DFT (r2SCAN) predicts that the (010) face of AlNbO<sub>4</sub> (Pbcn, No. 60) (film 11.3 angstroms in thickness) has an electron affinity χ of 3.91 eV.
RPBE gives the (11-20) face of Cd<sub>2</sub>AsCl (P3m1, No. 156) (film 6.7 angstroms in thickness) an electron affinity χ of 4.01 eV.
DFT-PBEsol predicts that the (010) face of AgBiO<sub>2</sub> (C2/m, No. 12) (film 8.8 angstroms in thickness) has an electron affinity χ of 3.46 eV.
DFT-PBE gives the (010) face of MgZn<sub>2</sub>S<sub>3</sub> (Cm, No. 8) (film 17.2 angstroms in thickness) an electron affinity χ of 3.20 eV.
PBE+D3(BJ) predicts that the (11-20) face of InGaAlAs<sub>3</sub> (P3m1, No. 156) (film 6.2 angstroms in thickness) has an electron affinity χ of 4.68 eV.
HSE06@PBE predicts that the (100) face of AlGa<sub>2</sub>PAs<sub>2</sub> (Imm2, No. 44) (film 6.0 angstroms in thickness) has an electron affinity χ of 4.61 eV.
DFT-PBEsol gives the (100) surface of Sr2HfZrO6 (I4/m) (8.6 Å film) an electron affinity χ of 2.24 eV.
PBE+D4 predicts that the (11-20) face of ordered GaP<sub>0.5</sub>Sb<sub>0.5</sub> (R3m, No. 160) (film 4.1 angstroms in thickness) has an electron affinity χ of 3.75 eV.
PBEsol+D3(BJ) gives a freestanding sheet of InSe (R3m, No. 160) (2L) an electron affinity χ of 4.51 eV. When InSe (layered, R3m) is measured, the electron affinity is 4.45 eV (few layers).
DFT-PBEsol gives the (11-20) surface of ScInO3 (R3c) (5.4 Å film) an electron affinity χ of 4.52 eV.
DFT (LDA) predicts that the (100) face of ordered Sc<sub>0.6</sub>In<sub>0.4</sub>N (C2/m, No. 12) (film 9.3 angstroms in thickness) has an electron affinity χ of 3.52 eV.
rVV10 predicts that the (100) face of tetragonal HfO<sub>2</sub> (film 9.0 angstroms in thickness) has an electron affinity χ of 2.28 eV. Measurements on HfO2 (phase not stated) find an electron affinity of 2.7 eV.
DFT-PBEsol predicts that an As<sub>Te</sub> center (site 3 of 3) in a sheet of ordered AlTe<sub>0.5</sub>Se<sub>0.5</sub> (11.1% As doping) has an electron affinity χ of 5.09 eV.
PBE+D3(BJ) gives the (10-10) face of Ga<sub>3</sub>AlIn<sub>2</sub>N<sub>6</sub> (P31m, No. 157) (film 4.9 angstroms in thickness) an electron affinity χ of 4.37 eV.
DFT-PBEsol gives the (001) surface of KNaTe (Pnma) (4.6 Å film) an electron affinity χ of 1.25 eV.
HSE06@PBE gives the (110) face of CaMgGe (F-43m, No. 216) (film 4.8 angstroms in thickness) an electron affinity χ of 2.52 eV.
DFT-PBE gives the (10-10) face of alpha-BeO (film 9.3 angstroms in thickness) an electron affinity χ of 1.38 eV. Experiment gives BeO (P63mc) an electron affinity of 1.5 eV.
rVV10 gives a freestanding sheet of BiSbSe<sub>2</sub>Te (R3m, No. 160) (2L) an electron affinity χ of 5.09 eV.
RPBE predicts that the (010) face of LiBC<sub>5</sub> (Amm2, No. 38) (film 7.6 angstroms in thickness) has an electron affinity χ of 4.52 eV.
r²SCAN+D3(BJ) gives the (010) face of In<sub>5</sub>NP<sub>3</sub>As (Imm2, No. 44) (film 4.1 angstroms in thickness) an electron affinity χ of 4.37 eV.
r²SCAN+rVV10 gives a freestanding sheet of SnBiSbTe<sub>4</sub> (R3m, No. 160) (2L) (remark: doubtful) an electron affinity χ of 4.38 eV.
DFT (LDA) predicts that the (100) face of ordered Ga<sub>0.6</sub>Al<sub>0.4</sub>As<sub>0.2</sub>Sb<sub>0.8</sub> (Imm2, No. 44) (film 6.4 angstroms in thickness) has an electron affinity χ of 4.81 eV.
DFT-PBEsol predicts that the (11-20) face of ordered Mg<sub>0.5</sub>Zn<sub>0.5</sub>O (P3m1, No. 156) (film 9.8 angstroms in thickness) has an electron affinity χ of 3.71 eV.
DFT-PBE predicts that the (11-20) surface of MgZn4SSe4 (R3m) (4.0 Å film) has an electron affinity χ of 3.45 eV.
HSE06@PBE gives a slab model of the (11-20) surface of Cd<sub>2</sub>PCl (thickness ≈ 9 Å, indices referred to the ordered cell, Sb substituted for the outermost P) an electron affinity χ of 3.97 eV.
DFT-PBEsol predicts that Bi substituting for S in a sheet of Al2SeS (1 in 8) (remark: doubtful) has an electron affinity χ of 5.14 eV.
HSE06@PBE gives a slab model of the (10-10) surface of AlN (thickness ≈ 8 Å) an electron affinity χ of 2.73 eV.
DFT-PBE predicts that the (11-20) surface of HgZnO2 (P3m1) (6.8 Å film) has an electron affinity χ of 4.99 eV.
DFT-PBEsol predicts that the (100) face of K<sub>3</sub>AuGe<sub>4</sub> (Pmmn, No. 59) (film 16.4 angstroms in thickness) has an electron affinity χ of 2.84 eV.
HSEsol predicts that the (110) face of zinc-blende Si<sub>0.5</sub>Ge<sub>0.5</sub> (11.9 Å thick hydrogen-passivated film) has an electron affinity χ of 3.35 eV.
revTPSS predicts that the (10-10) face of HgS (P6<sub>3</sub>mc, No. 186) (film 10.8 angstroms in thickness) has an electron affinity χ of 4.96 eV.
DFT-PBEsol predicts that a freestanding sheet of GeSSe (remark: doubtful) has an electron affinity χ of 5.62 eV.